As measured, unstrained SnTe (Fm-3m) has a volume of 31.45 Å³/atom (diffraction). With rVV10, we obtain for orthorhombic SnTe (Pnma) ((100)-plane biaxial strain: -3%) a volume of 32.4 Å³ per atom.
With HSE06, we obtain for tetragonal AlGaNb$_2$Sb$_2$ (P$\bar{4}$m2) an elastic constant C33 of 237.8 GPa, an elastic constant C44 of 97.07 GPa, a Poisson's ratio (Hill average) of 0.229, a longitudinal speed of sound in a polycrystal of 5.669 km/s, a transverse speed of sound in a polycrystal of 3.363 km/s and an elastic Debye temperature of 414.4 K.
Calculations on LaIn (Cmcm) with PBEsol yield a lowest optical phonon at the zone centre (negative if imaginary) of 51.14 cm⁻¹.
Calculations on K3SbS3 (R3m) with LDA yield a mean electron effective mass of 0.74 electron masses.
With PBEsol, we obtain for triclinic Bi$_4$MgO$_8$ (P$\bar{1}$) ((001)-plane biaxial strain: +2%) an energy relative to the unstrained cell of 5.929 meV/atom and a mean in-plane stress, positive in tension of 3.019 GPa.
Calculations on Y6C3Se2S (C2/m) with HSE06 yield a volume of 19.7 Å³ per atom.
With HSE06, we obtain for tetragonal Br$_2$Cl$_4$Cs$_2$Te (I4/mmm) a mean electron effective mass of 0.62 electron masses.
With r2SCAN, we obtain for rhombohedral BaBr$_3$Cs (R$\bar{3}$c) (remark: doubtful) a hole mass (harmonic mean over directions) of 1.462 m_e.
Calculations on Al3P2As (I-4m2) (-0.5% biaxial strain in the (110) plane) with PBEsol yield a strain normal to the (110) plane of 0.511 %.
With HSE06, we obtain for monoclinic BeMn$_3$Te$_4$ (Cm) a volume of 29.8 Å³ per atom.
Calculations on rhombohedral Ni$_3$SiZn$_3$ (R$\bar{3}$m) with HISS yield a lowest optical phonon at the zone centre (negative if imaginary) of 62.13 cm⁻¹.
With DD-r2SCANH, we obtain for monoclinic Cs$_3$LaS$_6$Y$_2$ (Cm) a calculated smallest direct gap of 4.378 eV.
Calculations on tetragonal NiPd$_5$V$_2$ (I4/mmm) with r2SCAN (remark: doubtful) yield a calculated band gap of 0.00 eV.
Calculations on BaSiO3 (Pm-3m) (on the lattice of SrSiO3) with HSE06 (remark: without LO-TO splitting) yield a highest zone-center phonon frequency of 632 cm⁻¹.
With r2SCAN, we obtain for TaCu3 (Fm-3m) a formation energy of 0.11 eV per atom.
Calculations on rhombohedral InNZr$_2$ (R$\bar{3}$m) with MS0 yield a density of states within about 0.2 eV of the Fermi level of 0.421 states/eV per atom and a mean Fermi velocity of 3.998 10⁵ m/s.
Calculations on Nb5Ag (Cmmm) (-1.5% uniaxial strain along [100]) with r2SCAN+D3(BJ) yield a volume of 17.4 Å³ per atom.
Calculations on matlockite-type BaFI (P4/nmm) with HSE06 yield a calculated smallest direct gap of 5.229 eV.
Experimentally, CuInSnS4 (I-4) has a band gap of 1.4 eV (nanostructure, UV-vis absorption). Calculations on CuInSnS4 (I-4) with r2SCAN yield a calculated smallest direct gap of 1.016 eV.
Calculations on CsNaZnO2 (C2/c) with PBEsol+D3(BJ) yield a formation energy of -1.56 eV per atom.
Calculations on hexagonal GaGeTi$_4$ (P$\bar{6}$m2) with r2SCAN yield a calculated band gap of 0.00 eV.
With LDA, we obtain for rhombohedral N$_2$VZn (R$\bar{3}$m) a density of states within about 0.2 eV of the Fermi level of 0.585 states/eV per atom and a mean Fermi velocity of 2.893 10⁵ m/s.
Calculations on MnHgSeTe (Cm) with HISS yield a mean electron effective mass of 0.11 electron masses.
As measured, unstrained OZn (zinc blende, F-43m) has a band gap of 3.27 eV. Calculations on B3 OZn (+4.5% uniaxial deformation along [001]) with LDA yield a calculated band gap of 0.56 eV.
Calculations on Pt9Al2Ga (P-3m1) with AM05 (remark: doubtful: it includes the strain energy of another functional's geometry) yield a formation energy of -0.62 eV per atom.
Calculations on orthorhombic CuGaTiZn (Pmmm) (using the TiAuZnGa cell parameters) with HSE12s (remark: doubtful: the k-mesh, or the interpolation on it, may be too coarse) yield a density of states within about 0.2 eV of the Fermi level of 0.515 states/eV per atom and a mean Fermi velocity of 4.831 10⁵ m/s.
Calculations on monoclinic As$_3$Ga$_3$InN (Pm) (+3.6% uniaxial deformation along [001]) with r2SCAN yield a longest distance from N to its first shell of neighbours of 1.988 Å and a mean transverse strain of -0.807 %.
With LDA, we obtain for Pd4PtAg4 (I4/mmm) a density of states within about 0.4 eV of the Fermi level of 0.708 states/eV per atom.
Calculations on rhombohedral LaSc2N (R-3m, no. 166) with HSE06 yield an elastic constant C13 of 20.63 GPa, an elastic constant C33 of 118.9 GPa, an elastic constant C44 of 8.86 GPa and a Poisson's ratio (Hill average) of 0.342.
Calculations on Au2GaAlO4 (Pnnm) with PBEsol yield a volume of 11.5 Å³ per atom.
With r2SCAN, we obtain for BaCaSr4In2O2 (I4/mmm, no. 139) (+1.12% shear strain between [001] and [100]) a mean distance to the nearest neighbour of 2.782 Å, a shortest distance from Sr to its first shell of neighbours of 2.585 Å and a longest distance from Sr to its first shell of neighbours of 2.589 Å.
Calculations on ZnPt2In (Pmm2) (+1% biaxial strain in the (010) plane, other dimensions held) with r2SCAN (remark: without LO-TO splitting) yield a highest zone-center phonon frequency of 185 cm⁻¹.